DFT results

crystal, space group, system, functional, remark, energy of formation [eV/atom], expt.
NaCu2LaAs2, P-3m1, -, DFT-PBEsol, -, -0.7, -
monoclinic ZrTa6C7, "C2/m, #12", -, WC, doubtful: it includes the strain energy of another functional's geometry, -0.8, -
GeGaBiSe, P3m1, -, BLYP+D3, doubtful: it relaxed to a cell whose proportions differ from the given one's by over 8%, -0.3, -
orthorhombic Ag2PdSe2, "Cmc21, #36", -, DFT (LDA), doubtful: it includes the strain energy of another functional's geometry, -0.1, -
trigonal Mg8SSe7, "P3m1, #156", -, DFT-r2SCAN, -, -1.5, -
orthorhombic Mg2Hg2S3Te, "Pmmm, #47", -, DFT-HSE06, doubtful: it includes the strain energy of another functional's geometry, -0.6, -
rhombohedral nickel monoaluminide, "R-3m, #166", -, DFT-PBEsol, -, -0.4, "NiAl (cubic, Pm-3m): formation enthalpy -118.4 kJ/mol (298 K)"
monoclinic lanthanum disilicate, "C2/m, #12", -, MS2, doubtful: it includes the strain energy of another functional's geometry, -3.3, -
triclinic SrMg2Ti2O7, "P1, #1", -, SevenNet-0 (machine-learned potential), -, -3.0, -
hexagonal SrCaPt6Al4, "P6/mmm, #191", -, WC, doubtful: it includes the strain energy of another functional's geometry, -1.0, -
MgMnRh2, R-3m, -, AM05, doubtful: it includes the strain energy of another functional's geometry, -0.2, -
orthorhombic YMnFeSi2, "F222, #22", F222 atomic arrangement, optPBE-vdW, doubtful: it includes the strain energy of another functional's geometry, -0.6, -
trigonal Ba3La6CoRu2, "P-31m, #162", -, DFT-r2SCAN, -, -0.1, -
K2NiF4-type Ca2GeO4, I4/mmm, -, MACE-MPA-0 (machine-learned potential), -, -2.6, -
trigonal Zn6TeS5, "P31m, #157", -, DFT (LDA), -, -0.7, -
nickel orthosilicate spinel, -, -, TPSS, doubtful: it includes the strain energy of another functional's geometry, -1.3, "formation enthalpy -1390 kJ/mol, or -2.058 eV/atom (powder, 298.15 K)"
tetragonal MnFeCoPd, "I-4m2, #119", -, DFT (LDA), not the ground state; doubtful: it includes the strain energy of another functional's geometry, 0.2, -
monoclinic Ru2CuAl, "P2/m, #10", -, MACE-MPA-0 (machine-learned potential), -, -0.1, -
rhombohedral Zr2PtNiGe2, "R3m, #160", -, DFT-r2SCAN, -, -1.0, -
monoclinic Cs2UO2I4, "C2/m, #12", -, DFT-PBEsol, -, -1.9, -
orthorhombic cadmium tellurate, "Pmn21, #31", -, MACE-MPA-0 (machine-learned potential), -, -1.1, -
RaSr2RhO5, Immm, -, DFT-HSE06, doubtful: it includes the strain energy of another functional's geometry, -2.2, -
Zr3S2SeTe3, R3, -, r2SCAN+D3(BJ), -, -1.4, -
trigonal Cr2PdTe6, "P-31m, #162", -, OFR2, doubtful: it includes the strain energy of another functional's geometry, -0.3, -
orthorhombic Pd3Se2, "Cmcm, #63", -, DFT-PBEsol, -, -0.2, -
tetragonal HgPbS2, "P-4m2, #115", -, DFT (LDA), -, -0.4, -
monoclinic SnGe2SSe5, "Cm, #8", -, rev-vdW-DF2, -, -0.2, -
Heusler MnCo2Si, "Fm-3m, #225", -, WC, doubtful: it includes the strain energy of another functional's geometry, -0.5, "formation enthalpy -169.6 kJ/mol (powder, 298 K, high-temperature direct synthesis calorimetry)"
monoclinic Ca3Hg2AsP3, "Cm, #8", -, PET-OMAD-S (machine-learned potential), -, -0.7, -
tetragonal LaAgOSe, "P4/nmm, #129", -, DFT (LDA), -, -2.1, -
orthorhombic RuCo4Ni3, "Pmmm, #47", -, mBEEF, doubtful: it includes the strain energy of another functional's geometry, 0.0, -
MgAgP, P4/nmm, -, DFT-PBEsol, -, -0.3, -